crystal & space group & case & method & remark & result & lab value \\
\hline
Ga4NP2As & Pmm2 & on the lattice of Ga4NP2Sb & HISS+SOC & - & calculated smallest direct gap 1.153 eV & - \\
Sc3TiRh2 & No. 99 & - & LDA & - & density of states within about 0.2 eV of the Fermi level 1.466 states/eV per atom & - \\
Ba2AuP & No. 166 & - & RPA@r²SCAN & - & formation energy -1.0 eV/atom & - \\
MgAg2GeSe4 & No. 82 & under uniaxial strain of +0.8% in the [100] direction & HSE06 & - & lowest optical phonon at the zone centre (negative if imaginary) 27.17 cm⁻¹ & - \\
HfV3P2 & I4mm & - & HSE06 & - & calculated band gap 0.0 eV & - \\
BaIrBr6 & No. 166 & - & r2SCAN & doubtful & lowest optical phonon at the zone centre (negative if imaginary) -30.11 cm⁻¹ & - \\
CuGaAl & No. 216 & - & HSE06 & without LO-TO splitting & highest zone-center phonon 256 cm-1 & - \\
tetragonal SrHfO3 & - & +3% isotropic strain within the (001) plane & PBEsol & - & energy relative to the unstrained cell 22.26 meV/atom; mean in-plane stress, positive in tension 8.437 GPa & - \\
GaBiSe & No. 11 & lattice parameters set to AlBiSe values & r²SCAN+D3(BJ) & - & lowest optical phonon at the zone centre (negative if imaginary) 42.95 cm⁻¹ & - \\
KAgF2 & No. 166 & - & HSEsol & - & calculated smallest direct gap 5.197 eV & - \\
ordered BaSi0.5Ge0.5 & No. 38 & - & MS2 & - & density of states within about 0.2 eV of the Fermi level 0.296 states/eV per atom & - \\
CuGa7 & No. 225 & - & HSE06 & - & volume 17 Å³/atom & - \\
PtNi5 & No. 187 & (0001)-plane biaxial strain: +1.5%, cell clamped out of plane & MEAM (force field) & - & energy relative to the unstrained cell 7.986 meV/atom; mean in-plane stress, positive in tension 6.849 GPa & - \\
ordered Fr3OI0.5Br0.5 & No. 187 & - & HLE17 & doubtful & hole mass (harmonic mean over directions) 4.163 m_e & - \\
Mg3BN3 & No. 194 & +0.75% isotropic strain within the (0001) plane & rev-vdW-DF2 & - & calculated smallest direct gap 1.070 eV & - \\
Sn4S5 & No. 87 & - & PBEsol & - & volume 24 Å³/atom & - \\
zinc-blende HgSe & - & - & PBEsol & - & volume 29 Å³/atom & volume = 28.15 Å³/atom (diffraction) \\
Sn3Ge3Se4Te2 & Cm & - & PET-OMAD-S (machine-learned potential) & - & shear modulus (Hill average) 20.30 GPa; Young's modulus (Hill average) 51.64 GPa; Poisson's ratio (Hill average) 0.272; longitudinal speed of sound in a polycrystal 3.247 km/s; transverse speed of sound in a polycrystal 1.818 km/s; elastic Debye temperature 203.9 K & - \\
ordered InSe0.5S0.5 & No. 10 & - & HSE06 & without LO-TO splitting & highest zone-center phonon 321 cm-1 & - \\
AlCd & No. 164 & 2/2 superlattice & HSE06 & - & volume 20 Å³/atom & - \\
Al2TaNbS8 & Immm & - & SevenNet-l3i5 (machine-learned potential) & - & volume 20 Å³/atom & - \\
Fe2CoNiPd4P4 & I-42m & +4.5% shear strain between [100] and [001] & PBEsol & without LO-TO splitting & highest zone-center phonon 462 cm-1 & - \\
In6GaSbAs6 & R3m & - & PET-OMAD-S (machine-learned potential) & - & volume 28 Å³/atom & - \\
Na2MoOBr5 & No. 107 & - & mBEEF & not the ground state; doubtful: it relaxed to a cell whose proportions differ from the given one's by over 8% & magnetic moment 0.1 μB/atom & - \\